We ran v2-sregTM on H₆VO₃F₃ (#160) and found that its calculated VBM–CBM gap is 1.16 eV.

We ran r²SCAN+D3(BJ) on C2H6Mg (P21/c) and found that its m_e* is 0.47 m_e.

When ScSrS₂ (#123) is calculated with AM05, the calculated VBM–CBM gap is 0.00 eV.

We ran rVV10 on C₉H₄BrN₃S₂ (#14) and found that its cell volume per atom is 12.9 Å3/atom. Experiment gives it a volume of 13.59 Å³/atom (293 K, diffraction).

When AlAg₂ZnBa₄ (#8) is calculated with MACE-MPA-0 (machine-learned potential) (remark: doubtful: it relaxed to a cell whose proportions differ from the given one's by over 8%), the formation energy per atom is -0.19 eV atom⁻¹.

We ran HSE03 on Cu₃Pt₂Co₂ (#12) ((001) in-plane biaxial strain of +0.75%) and found that its calculated VBM–CBM gap is 0.00 eV.

We ran HISS on SnCdO₂ (#25) (pressure: 8 GPa) and found that its calculated VBM–CBM gap is 1.01 eV.

We ran MACE-MPA-0 (machine-learned potential) on W₂Ni₂Si₃Ge (#99) and found that its lowest Γ-point phonon frequency excluding acoustic modes (imaginary reported as negative) is 51.96 1/cm.

When C₄H₆N₂S₂Sn (#59) is calculated with HSE06+D3, the a-axis length is 7.836 Å, the b-axis length is 9.628 Å, the c lattice constant is 5.639 Å, the mass density is 2.068 g/cm3 and the ⟨d_NN⟩ is 1.246 Å. When C4H6N2S2Sn (Pmmn) is measured, a = 7.769, b = 9.654, c = 5.569 Å (174 K, diffraction, on the paper's own axes).

We ran hybrid DFT (HSE06) on PbIn₂HgI₃Cl (#1) (P1 atomic arrangement with 40% mixed pairs) and found that its calculated VBM–CBM gap is 1.63 eV.

We ran DFT-PBEsol on WCo (#221) (lattice fixed to that of CoFe) and found that its ⟨d_NN⟩ is 2.425 Å and its ⟨d_NN⟩ (W site, 8-fold coordination) is 2.425 Å.

We ran GW (G₀W₀@HSE06) on ZnPb₃SSe₃ (#38) (pressure: 2 GPa) and found that its calculated VBM–CBM gap is 0.75 eV.